hafnium oxide [Pbca, no. 61]
functional: r2SCAN+SOC
calculated smallest direct gap: 4.921 eV
measured: HfO2 (monoclinic, P21/c): smallest direct gap = 5.61 eV (powder, 300 K, diffuse reflectance)

Ga2Al5As5Bi2 [R3m]
functional: PET-OMat-S (machine-learned potential)
elastic constant C44: 25.95 GPa
Poisson's ratio (Hill average): 0.273
longitudinal speed of sound in a polycrystal: 4.383 km/s
transverse speed of sound in a polycrystal: 2.449 km/s
elastic Debye temperature: 273.7 K

Y3CuIn2Al3 intermetallic [P-62m, no. 189]
functional: r²SCAN
volume: 22 Å³ per atom

SbNbO4 [Cmc2_1, no. 36], (001) biaxial strain, ε = -1.6%
functional: HSEsol
calculated band gap: 3.3 eV
measured: unstrained SbNbO4 (Pna21): band gap = 3.1 eV (powder, diffuse reflectance)

cadmium mercury telluride CdHg3Te4 [I-42m, no. 121], at p = 1 GPa
functional: HSE
volume: 34 Å³ per atom

SiGe3 [R3m, no. 160], (0001) biaxial strain, ε = +3%
functional: r²SCAN
energy relative to the unstrained cell: 22.28 meV/atom
mean in-plane stress, positive in tension: 5.079 GPa

Pd2AgGa intermetallic [P4/mmm, no. 123]
functional: r²SCAN
volume: 15 Å³ per atom

RuCuTi2 intermetallic [Fm-3m, no. 225]
functional: HSE12s
density of states within about 0.2 eV of the Fermi level: 0.498 states/eV per atom
mean Fermi velocity: 4.109 10⁵ m/s